Simulation summary

With LDA, we obtain for Hg4CdTe5 [Imm2] an atomic volume of 34 Å^3/atom.
Calculations on alpha-NaS [P-62m] (-2% biaxial strain in the (0001) plane) with PET-OMAD-S+D3(BJ) (machine-learned potential) yield an atomic volume of 20 Å^3/atom. When unstrained NaS (R-3m) is measured, the volume is 26.23 Å³/atom (diffraction).
Calculations on Zn₄CdMgO₆ [P2/m, #10] ((001) in-plane biaxial strain of +1.6%) with PBE yield an atomic volume of 11 Å^3/atom.
With PBEsol, we obtain for ordered CaAl₀.₂₅Ga₀.₇₅SiH [P3m1, #156] an atomic volume of 17 Å^3/atom.
With PBEsol, we obtain for Al6N5P [P3m1] (+1% biaxial strain in the (0001) plane) an atomic volume of 12 Å^3/atom.
With PET-MAD-S 1.6 (machine-learned potential), we obtain for NiCu₃ [I4/mmm, #139] (ε_[100] = +2%, uniaxial) an atomic volume of 11 Å^3/atom.
With PBEsol, we obtain for wurtzite AlSb [P6₃mc, #186] ((101̄0) in-plane biaxial strain of -0.75%) an atomic volume of 29 Å^3/atom. Experimentally, unstrained AlSb (F-43m) has a volume of 28.86 Å³/atom (diffraction).
With PBE, we obtain for Tl₃Zn₃Nd₂ [Pmmm, #47] an atomic volume of 25 Å^3/atom.